Simulation summary

With SevenNet-l3i5 (machine-learned potential), we obtain for ordered Si0.5Ge0.5 (#156) a VRH shear modulus G of 38.50 GPa, an E_Hill of 99.40 GPa, an elastic stiffness constant C11 of 136.2 GPa, an elastic stiffness constant C12 of 55.65 GPa, an elastic stiffness constant C13 of 49.35 GPa and an elastic stiffness constant C33 of 131.6 GPa.
With DFT-PBEsol, we obtain for N4NbZr3 (#221) a DOS near EF (about ±0.2 eV) of 0.388 states/eV per atom.
Calculations on ordered NiP0.5As0.5 (#12) ((100) biaxial strain, ε = +2.4%) with SevenNet-l3i5 (machine-learned potential) yield a V/N of 13.7 Å^3/atom.
With rev-vdW-DF2, we obtain for 1T-hafnium diselenide (sheared by +2.4% between the [11-20] and [0001] axes) a harmonic average of the effective mass of holes over crystal directions of 0.275 m_0, a strain energy of 0.510 meV/atom and a shear stress of 0.268 GPa.
Calculations on O4SnZr (#164) ((0001) biaxial strain, ε = +1.5%) with PBE+D3(BJ) yield a strain energy of 7.117 meV/atom and an average in-plane stress (tensile positive) of 5.632 GPa.
With DFT-PBE, we obtain for ordered Ga0.5Al0.5P (#160) a V/N of 20.9 Å^3/atom.
With DFT-PBE, we obtain for AlGa2NP2 (#44) (remark: without LO-TO splitting) a highest Γ-point phonon frequency of 497 cm-1.
Calculations on B2 RuSc with MACE-MPA-0 (machine-learned potential) yield a V/N of 16.6 Å^3/atom. Experiment gives it a volume of 16.43 Å³/atom (diffraction).
Calculations on O6PbSr2Ti (#99) with rSCAN (remark: doubtful: it includes the strain energy of another functional's geometry) yield a ΔE (vs. P4/mmm phase) of -13.59 meV/atom.
With DFT-PBEsol, we obtain for Al3In2N7Sc2 (#160) an electron effective mass m* of 0.52 m_0.
Calculations on HfN2V (#123) with DFT-r2SCAN (remark: not the ground state; doubtful: it includes the strain energy of another functional's geometry) yield a ΔHf of -1.65 eV per atom.
With DFT-PBEsol, we obtain for tungsten triselenide (#221) (remark: doubtful) an average electron speed at the Fermi level of 5.599 10⁵ m/s.
Calculations on tungsten carbide (#160) with DFT (LDA) yield a DOS near EF (about ±0.2 eV) of 0.416 states/eV per atom and an average electron speed at the Fermi level of 4.633 10⁵ m/s.
With PBE+U, we obtain for CoNaO4Ta (#95) a length of lattice vector a of 6.364 angstrom and a lattice parameter c of 8.603 angstrom.
With revPBE, we obtain for Heusler Co2FeIn (#225) (remark: doubtful) a DOS near EF (about ±0.2 eV) of 0.443 states/eV per atom and a spin polarization around the Fermi energy of -5.46 %.
Calculations on ordered Zr0.5Ti0.5O2 (#31) ((001) biaxial strain, ε = +2%) with DFT-PBE yield a strain energy of 4.255 meV/atom and an average in-plane stress (tensile positive) of 1.736 GPa.
Calculations on CuSn4 (Ccce) (-3% biaxial strain in the (010) plane) with DFT-r2SCAN (remark: doubtful) yield a V/N of 24.2 Å^3/atom.
Calculations on F3HgSr (#161) with DFT-r2SCAN yield a V/N of 18.8 Å^3/atom.
Calculations on K2O6SbTa (#225) with AM05 yield a V/N of 12.8 Å^3/atom.
Calculations on a sheet of TiS2 with SevenNet-0 (machine-learned potential) yield a lowest Γ-point phonon frequency excluding acoustic modes (imaginary reported as negative) of 128.1 cm-1.
Calculations on RbPbI2Br (Pmmm) (at 2 GPa) with PBE+D3(BJ) yield a V/N of 38.9 Å^3/atom.
With DFT-PBE, we obtain for B27 titanium monosilicide (at a pressure of 5 GPa) a longest Si–neighbour distance in the first coordination sphere of 2.738 angstrom and a ΔV/V of -3.182 %.
With DFT-PBEsol, we obtain for ceria (#141) a calculated density of 5.392 g cm⁻³ and a lattice parameter c of 11.66 angstrom. As measured, CeO2 (Fm-3m) has a density of 7.3 g/cm³ (given as specific gravity).
With SevenNet-0 (machine-learned potential), we obtain for B4N5Sc (#160) a lowest Γ-point phonon frequency excluding acoustic modes (imaginary reported as negative) of -101.9 cm-1.